DFT results

PET-OMAD-S (machine-learned potential) gives zinc-blende aluminium antimonide (P = 4 GPa) a longitudinal acoustic velocity (polycrystalline average) of 4.768 km s⁻¹, a transverse acoustic velocity v_T in polycrystalline form of 2.477 km s⁻¹ and a Debye temperature from elastic constants of 274.3 K. Measurements on AlSb (F-43m) at ambient pressure find a longitudinal speed of sound of 4.85 km/s (298 K) and a transverse speed of sound of 2.84 km/s. Measurements on AlSb (zincblende, F-43m) at ambient pressure find a Debye temperature of 292 K (300 K).
PET-OMAD-S (machine-learned potential) predicts that perovskite-type BInSc3 has a longitudinal acoustic velocity (polycrystalline average) of 5.636 km s⁻¹, a transverse acoustic velocity v_T in polycrystalline form of 3.294 km s⁻¹ and a Debye temperature from elastic constants of 401.1 K.
PET-OMAD-S (machine-learned potential) predicts that zinc-blende GaSb (F-43m) (at 2 GPa) has a longitudinal acoustic velocity (polycrystalline average) of 3.991 km s⁻¹, a transverse acoustic velocity v_T in polycrystalline form of 2.126 km s⁻¹ and a Debye temperature from elastic constants of 234.4 K. When GaSb (F-43m) at ambient pressure is measured, the longitudinal speed of sound is 4.3 km/s and the transverse speed of sound is 2.52 km/s. When GaSb (zincblende, F-43m) at ambient pressure is measured, the Debye temperature is 270 K (80 K, calorimetric, specific heat).
GGA-PBEsol predicts that Cl3Cu4I (No. 215) has a longitudinal acoustic velocity (polycrystalline average) of 3.859 km s⁻¹, a transverse acoustic velocity v_T in polycrystalline form of 1.595 km s⁻¹ and a Debye temperature from elastic constants of 196.8 K.
PET-OMAD-S (machine-learned potential) gives As3In4Sb (No. 215) a longitudinal acoustic velocity (polycrystalline average) of 3.879 km s⁻¹, a transverse acoustic velocity v_T in polycrystalline form of 2.097 km s⁻¹ and a Debye temperature from elastic constants of 224.8 K.
PET-OMAD-S (machine-learned potential) predicts that HfCu2Al (Fm-3m) (on the lattice of TiCu2Al) has a longitudinal acoustic velocity (polycrystalline average) of 5.126 km s⁻¹, a transverse acoustic velocity v_T in polycrystalline form of 2.374 km s⁻¹ and a Debye temperature from elastic constants of 336.7 K.
GGA-PBEsol predicts that Ba4Se3Te (No. 221) has a longitudinal acoustic velocity (polycrystalline average) of 3.579 km s⁻¹, a transverse acoustic velocity v_T in polycrystalline form of 2.033 km s⁻¹ and a Debye temperature from elastic constants of 202.0 K.
LDA gives rock-salt SnSe (Fm-3m) a longitudinal acoustic velocity (polycrystalline average) of 4.067 km s⁻¹, a transverse acoustic velocity v_T in polycrystalline form of 2.318 km s⁻¹ and a Debye temperature from elastic constants of 260.4 K. As measured, SnSe (Pnma) has a longitudinal speed of sound of 2730 m/s (ultrasonic pulse echo) and a transverse speed of sound of 1250 m/s (ultrasonic pulse echo). As measured, SnSe (orthorhombic distorted rock salt, Pnma) has a Debye temperature of 188 K (300 K).
PET-OMAD-S (machine-learned potential) gives ε-FeSi (P213) a longitudinal acoustic velocity (polycrystalline average) of 7.666 km s⁻¹, a transverse acoustic velocity v_T in polycrystalline form of 4.427 km s⁻¹ and a Debye temperature from elastic constants of 664.8 K. Experiment gives it a Debye temperature of 680 K (B20, from elastic constants).
GGA-PBEsol gives diamond-cubic germanium (No. 227) (under biaxial strain of -1.5% in the (001) plane) a longitudinal acoustic velocity (polycrystalline average) of 5.095 km s⁻¹, a transverse acoustic velocity v_T in polycrystalline form of 3.022 km s⁻¹ and a Debye temperature from elastic constants of 353.6 K. In the lab, unstrained Ge (Fd-3m) shows a longitudinal speed of sound of 5.41 km/s and a transverse speed of sound of 3.18 km/s (298 K, quasi-isotropic). In the lab, unstrained Ge (cubic, Fd-3m) shows a Debye temperature of 366 K (300 K).
PET-OMAD-S (machine-learned potential) predicts that rock-salt lithium fluoride has a longitudinal acoustic velocity (polycrystalline average) of 7.728 km s⁻¹, a transverse acoustic velocity v_T in polycrystalline form of 4.574 km s⁻¹ and a Debye temperature from elastic constants of 753.8 K. Measurements on it find a longitudinal speed of sound of 7.154 km/s (rock salt, 298 K, adiabatic, Hill average from single-crystal constants, ultrasonic pulse), a transverse speed of sound of 4.29 km/s (298 K) and a Debye temperature of 735 K (cubic).
CHGNet 0.3.0 (machine-learned potential) gives elpasolite F6K2NaSc (No. 225) a longitudinal acoustic velocity (polycrystalline average) of 4.648 km s⁻¹, a transverse acoustic velocity v_T in polycrystalline form of 2.449 km s⁻¹ and a Debye temperature from elastic constants of 324.0 K.
GGA-PBEsol gives ZnSiN2 (R-3m) (+1.6% biaxial strain in the (0001) plane) a longitudinal acoustic velocity (polycrystalline average) of 8.122 km s⁻¹, a transverse acoustic velocity v_T in polycrystalline form of 4.476 km s⁻¹ and a Debye temperature from elastic constants of 720.8 K.
PET-OMat-S (machine-learned potential) predicts that B2 BePd has a longitudinal acoustic velocity (polycrystalline average) of 5.451 km s⁻¹, a transverse acoustic velocity v_T in polycrystalline form of 2.682 km s⁻¹ and a Debye temperature from elastic constants of 399.7 K.
GGA-PBEsol predicts that antifluorite Rb2Se (Fm-3m) (-0.75% biaxial strain in the (001) plane) has a longitudinal acoustic velocity (polycrystalline average) of 2.770 km s⁻¹, a transverse acoustic velocity v_T in polycrystalline form of 1.454 km s⁻¹ and a Debye temperature from elastic constants of 140.0 K.
PET-OMAD-S (machine-learned potential) gives zinc-blende gallium monoarsenide (No. 216) a longitudinal acoustic velocity (polycrystalline average) of 4.638 km s⁻¹, a transverse acoustic velocity v_T in polycrystalline form of 2.664 km s⁻¹ and a Debye temperature from elastic constants of 311.1 K. Experiment gives it a longitudinal speed of sound of 5.24 km/s, a transverse speed of sound of 3.35 km/s (300 K) and a Debye temperature of 344 K (zincblende, 300 K).
GGA-PBEsol gives O3-NaO2Rh (under biaxial strain of +3% in the (11-20) plane) a longitudinal acoustic velocity (polycrystalline average) of 5.663 km s⁻¹, a transverse acoustic velocity v_T in polycrystalline form of 3.219 km s⁻¹ and a Debye temperature from elastic constants of 475.8 K.
PET-OMAD-S (machine-learned potential) predicts that B2 AuLu (No. 221) has a longitudinal acoustic velocity (polycrystalline average) of 3.125 km s⁻¹, a transverse acoustic velocity v_T in polycrystalline form of 1.536 km s⁻¹ and a Debye temperature from elastic constants of 185.5 K.
GGA-PBEsol predicts that the Ti-W-Ta-Al compound TiWTaAl (No. 216) has a longitudinal acoustic velocity (polycrystalline average) of 4.832 km s⁻¹, a transverse acoustic velocity v_T in polycrystalline form of 2.259 km s⁻¹ and a Debye temperature from elastic constants of 300.7 K.
LDA predicts that galena (PbS) (Fm-3m) (at 2 GPa) has a longitudinal acoustic velocity (polycrystalline average) of 3.864 km s⁻¹, a transverse acoustic velocity v_T in polycrystalline form of 2.108 km s⁻¹ and a Debye temperature from elastic constants of 242.2 K. Measurements on PbS (Fm-3m) at ambient pressure find a longitudinal speed of sound of 3450 m/s (300 K, ultrasonic pulse-echo) and a Debye temperature of 228 K. Measurements on PbS (NaCl type, Fm-3m) at ambient pressure find a transverse speed of sound of 1910 m/s.
GGA-PBEsol gives bcc columbium a longitudinal acoustic velocity (polycrystalline average) of 5.078 km s⁻¹, a transverse acoustic velocity v_T in polycrystalline form of 1.917 km s⁻¹ and a Debye temperature from elastic constants of 249.6 K. Measurements on it find a longitudinal speed of sound of 5.033 km/s (bcc, polycrystal, textured, <110> along BD), a transverse speed of sound of 2.1 km/s (polycrystal, 293 K) and a Debye temperature of 265 K (bcc).
GGA-PBEsol predicts that lithium zirconium nitride (No. 164) (under biaxial strain of +1.6% in the (0001) plane) has a longitudinal acoustic velocity (polycrystalline average) of 8.061 km s⁻¹, a transverse acoustic velocity v_T in polycrystalline form of 5.129 km s⁻¹ and a Debye temperature from elastic constants of 774.1 K.
LDA gives K2S (Fm-3m) a longitudinal acoustic velocity (polycrystalline average) of 4.399 km s⁻¹, a transverse acoustic velocity v_T in polycrystalline form of 2.335 km s⁻¹ and a Debye temperature from elastic constants of 247.0 K.
GGA-PBEsol predicts that BeZnS2 (beryllium zinc sulfide) (No. 115) (uniaxial strain ε = -3.6% along [001]) has a longitudinal acoustic velocity (polycrystalline average) of 6.613 km s⁻¹, a transverse acoustic velocity v_T in polycrystalline form of 3.623 km s⁻¹ and a Debye temperature from elastic constants of 473.7 K.
GGA-PBEsol predicts that CsCl-type caesium iodide has a longitudinal acoustic velocity (polycrystalline average) of 2.225 km s⁻¹, a transverse acoustic velocity v_T in polycrystalline form of 1.295 km s⁻¹ and a Debye temperature from elastic constants of 119.4 K. Measurements on it find a longitudinal speed of sound of 2.225 km/s (CsCl type, 286 K, Hill average of single-crystal elastic constants, ultrasonic pulse), a transverse speed of sound of 1.276 km/s (CsCl type, 286 K, Hill average of single-crystal elastic constants, ultrasonic pulse) and a Debye temperature of 128 K (CsCl structure, 0 K, calorimetric, low-temperature limit, low-temperature specific heat).
PET-OMAD-S (machine-learned potential) predicts that AuCu3-type Sn3Y has a longitudinal acoustic velocity (polycrystalline average) of 3.134 km s⁻¹, a transverse acoustic velocity v_T in polycrystalline form of 1.111 km s⁻¹ and a Debye temperature from elastic constants of 128.4 K. Measurements on it find a Debye temperature of 210 K (calorimetric).
GGA-PBEsol predicts that antifluorite Na2S (Fm-3m) (+2% biaxial strain in the (001) plane) has a longitudinal acoustic velocity (polycrystalline average) of 5.205 km s⁻¹, a transverse acoustic velocity v_T in polycrystalline form of 3.098 km s⁻¹ and a Debye temperature from elastic constants of 356.4 K.
PET-OMAD-S (machine-learned potential) gives rock-salt NbC (Fm-3m) (at 6 GPa) a longitudinal acoustic velocity (polycrystalline average) of 7.788 km s⁻¹, a transverse acoustic velocity v_T in polycrystalline form of 4.240 km s⁻¹ and a Debye temperature from elastic constants of 637.2 K. As measured, NbC (Fm-3m) at ambient pressure has a Debye temperature of 761 K (calorimetric, per gram-atom of alloy, low-temperature heat capacity).
PET-OMAD-S (machine-learned potential) gives cubic perovskite BRh3Y a longitudinal acoustic velocity (polycrystalline average) of 5.615 km s⁻¹, a transverse acoustic velocity v_T in polycrystalline form of 2.980 km s⁻¹ and a Debye temperature from elastic constants of 409.0 K.
GGA-PBE predicts that villiaumite (sodium fluoride) has a longitudinal acoustic velocity (polycrystalline average) of 5.623 km s⁻¹, a transverse acoustic velocity v_T in polycrystalline form of 3.323 km s⁻¹ and a Debye temperature from elastic constants of 464.8 K. Measurements on it find a longitudinal speed of sound of 5.67 km/s (298 K), a transverse speed of sound of 3.34 km/s (rock salt, polycrystal) and a Debye temperature of 492 K (NaCl structure, 298 K, from elastic constants).
PET-OMAD-S (machine-learned potential) predicts that AsIrSe (No. 198) has a longitudinal acoustic velocity (polycrystalline average) of 5.131 km s⁻¹, a transverse acoustic velocity v_T in polycrystalline form of 3.021 km s⁻¹ and a Debye temperature from elastic constants of 384.0 K.
GGA-PBE gives B1 muriate of potash a longitudinal acoustic velocity (polycrystalline average) of 3.877 km s⁻¹, a transverse acoustic velocity v_T in polycrystalline form of 2.200 km s⁻¹ and a Debye temperature from elastic constants of 228.1 K. When it is measured, the longitudinal speed of sound is 3.915 km/s (NaCl structure, polycrystal, derived from elastic constants and density, VRH average), the transverse speed of sound is 2.178 km/s (NaCl structure, polycrystal, derived from elastic constants and density, VRH average) and the Debye temperature is 230 K (sylvite).